## hexagonal Fe-Pt-Ni compound Fe4PtNi [P6/mmm, no. 191]
PET-OMat-S (machine-learned potential) results
volume: 11.3 Å³ per atom

## cubic Hf-Pd-Fe-Ga compound HfPdFeGa [F-43m, no. 216]
r2SCAN meta-GGA results
remark: not the ground state
volume: 15.2 Å³ per atom

## orthorhombic Au2SiS2Se [Imm2, no. 44]
DFT (PBEsol) results
volume: 21.6 Å³ per atom

## orthorhombic Zr-Mo-W compound ZrMoW [Imma, no. 74]
r2SCAN meta-GGA results
volume: 18.4 Å³ per atom

## tetragonal GeSc2Te4 [I-4, no. 82]
HSE06 hybrid DFT results
volume: 37.8 Å³ per atom

## monoclinic Br [C2/m, no. 12]
HSE06+D3(BJ) results
volume: 33.8 Å³ per atom
measured: Br (Cmce): volume = 32.25 Å³/atom (80 K, diffraction)

## Ta4TiV3Fe4 [P2/m]
OFR2 results
volume: 13.7 Å³ per atom

## monoclinic copper bromide (CuBr2) [C2/m, no. 12]
DFT-LDA results
volume: 22.9 Å³ per atom
measured: volume = 25.58 Å³/atom (293 K, diffraction)

## α-Ti3C2Si, (10-10) plane strained biaxially by +2%
DFT (PBEsol) results
volume: 12.1 Å³ per atom
measured: unstrained Ti3C2Si (P63/mmc): volume = 11.89 Å³/atom (diffraction)

## Mg2Hg3S2Te3 [Imm2], at 6 GPa
DFT (PBEsol) results
volume: 22.1 Å³ per atom

## monoclinic Rh-Co compound Rh2Co [C2/m, no. 12], +1.5% uniaxial strain parallel to [010]
DFT (PBEsol) results
volume: 12.8 Å³ per atom

## cubic strontium magnesium oxide (Sr3MgO4) [Pm-3m, no. 221]
PBEsol+U results
volume: 15.4 Å³ per atom